Calculated properties

GGA-PBEsol gives the (110) Rb2Pt3S4 surface (space group Fmmm) (8.3 Å film) a calculated electronic band gap of 0.00 eV.
GGA-PBEsol predicts that Ag_Zn× in Ag2ZnCl4 (space group I-4) (35-atom cell) has a total magnetic moment per cell of 0.988 μB and a maximum atom-resolved spin moment of 0.150 μB.
r2SCAN+rVV10 gives gamma-MnO2 (space group C2/m) (remark: not the ground state) a V/N of 9.5 Å³/atom. In the lab, MnO2 (C2/m) shows a volume of 9.73 Å³/atom (diffraction).
PET-OMat-S (machine-learned potential) gives Cd3HgSeS3 (space group Amm2) a ΔH_f of -0.51 eV/atom.
GGA-PBEsol predicts that ordered Zn0.5Hg0.5Se0.25Te0.75 (space group Cm) has a length of lattice vector a of 7.588 angstrom, a lattice constant b of 4.387 angstrom, a c lattice constant of 14.52 angstrom, a ρ_calc of 6.935 g/cc, a mean nearest-neighbour (NN) spacing of 2.610 angstrom and a mean nearest-neighbor distance d_NN(Se) of 2.435 angstrom.
vdW-DF gives Ba2MgSn6 (space group P-3m1) (remark: doubtful) a near-Fermi-level density of states (DOS, window half-width ≈ 0.2 eV) of 0.448 states/eV per atom.
rVV10 gives a 2D sheet of ZrSe2Br2 (space group P-1) (1 layer) a cleaving energy of 0.30 J m⁻².
r²SCAN gives the (110) CaYAuGe surface (space group F-43m) (7.5 Å film) a mean nearest-neighbour (NN) spacing of 3.007 angstrom, a z_max − z_min of the slab's atomic positions of 5.516 angstrom and a shortest interatomic contact of 2.896 angstrom.
r2SCAN+D3(BJ) gives Cd_La in monoclinic LaNbO4 (1 in 4) a total magnetic moment per cell of 1 μB and a maximum atom-resolved spin moment of 0.121 μB.
r²SCAN predicts that HfNb4N5 (space group I4/m) has a ΔH_f of -1.35 eV/atom.
GGA-PBEsol gives the (110) La3Ag2Zn surface (space group P4/mmm) (7.9 Å film) a γ_surf of 0.92 J m⁻².
r2SCAN+SOC predicts that the (110) surface of Y3Te2Se (space group I4/mmm) (5.9 Å film) has a near-Fermi-level density of states (DOS, window half-width ≈ 0.2 eV) of 0.403 states/eV per atom.
PBEsol+DMFT gives Rb2CrH5 (space group P4/mmm) (remark: not the ground state) a largest persistent d-electron local moment in the paramagnet of 3.351 μB and a largest instantaneous d-shell magnetic moment of 3.522 μB.
GGA-PBEsol gives a neutral O vacancy (next to 2 H) in H2NiSeO5 (space group C2/c) (36-atom cell) a total magnetic moment per cell of 8.001 μB, a maximum atom-resolved spin moment of 1.573 μB and a median of the optical transition energies of 6.220 eV.
r2SCAN+rVV10 gives Cl_O (next to 2 Cu) in Sr2CuO3 (space group Immm) (1 in 15) a near-Fermi-level density of states (DOS, window half-width ≈ 0.4 eV) of 0.156 states/eV per atom.
DFT-LDA predicts that La3Au2Si4 (space group C2/m) has a near-Fermi-level density of states (DOS, window half-width ≈ 0.2 eV) of 0.482 states/eV per atom.
HSE12 predicts that C_N (next to 5 Hf and 1 Zr) in Hf3Zr2N4 (space group C2/m) (25% C) has a near-Fermi-level density of states (DOS, window half-width ≈ 0.4 eV) of 0.287 states/eV per atom.
HSE predicts that P_O in MgGeO3 ilmenite (1 in 24) has a calculated largest gap near E_F of 2.269 eV, a calculated E_LUMO − E_HOMO of 2.269 eV, a total magnetic moment per cell of 1 μB and a maximum atom-resolved spin moment of 0.422 μB. As measured, undoped MgGeO3 (Pbca) has an optical gap of 5.68 eV (polycrystal, 295 K, diffuse reflectance).
r²SCAN predicts that the (100) Ti2IrO5 surface (space group C2/m) (9.6 Å film) has a magnetic moment of 0.00 μ_B/atom.
r²SCAN predicts that K2SrZn2S4 (space group C2/m) has a calculated electronic band gap of 2.65 eV.
r²SCAN predicts that Na2AgAsS4 (space group I-4) (remark: doubtful: two programs disagree under PBEsol) has a reciprocal of the direction-averaged inverse hole effective mass of 1.247 mₑ.
r2SCAN+D3(BJ)-ATM+SOC gives a neutral Zr vacancy in ZrTa3C4 (space group I4/mmm) (32-atom cell, from the pure elements) (remark: doubtful: it includes the strain energy of another functional's geometry) a formation energy of 5.34 eV.
HSE gives Zr2Ta3Ir (space group P63/mmc) (remark: doubtful: it includes the strain energy of another functional's geometry) a ΔH_f of -0.46 eV/atom.
r²SCAN gives CuPd6AuSn4 (space group P-3m1) a near-Fermi-level density of states (DOS, window half-width ≈ 0.4 eV) of 0.341 states/eV per atom.
PBEsol+DMFT gives HfNi2Si2 (space group I4/mmm) a largest persistent d-electron local moment in the paramagnet of 0.055 μB and a largest instantaneous d-shell magnetic moment of 0.963 μB.
HSE predicts that the (101) PtPd2Al surface (space group I4/mcm) (11.1 Å film) has a vacuum work function of 4.96 eV.
HSE gives O_F (3-fold site) in β2-Na2ThF6 (1 in 18) a calculated largest gap near E_F of 3.829 eV, a calculated E_LUMO − E_HOMO of 3.829 eV, a total magnetic moment per cell of 1 μB and a maximum atom-resolved spin moment of 0.905 μB.
r²SCAN predicts that Rh8Al (space group I4/mmm) has a length of lattice vector a of 8.056 angstrom and a c lattice constant of 3.809 angstrom.
r2SCAN+rVV10 gives the (101) TaIr surface (space group I41/amd) (10.6 Å film) a calculated electronic band gap of 0.00 eV.
r²SCAN gives Na_Y in M'-YTaO4 (1 in 4) a length of lattice vector a of 5.106 angstrom, a lattice constant b of 5.494 angstrom, a c lattice constant of 5.370 angstrom, an average distance from the dopant site to its 8 nearest neighbors of 2.506 angstrom and a relative change in volume per atom of 1.617 %.
GGA-PBEsol gives Cd substituting for Li in RbLiMoO4 (space group Cc) (1 in 4) a ΔE_sub of 4.04 eV.
GGA-PBEsol gives N_C (site 6 of 6) in ordered Ge1.5Si2.5C3 (space group P1) (1 in 12) a near-Fermi-level density of states (DOS, window half-width ≈ 0.4 eV) of 0.112 states/eV per atom.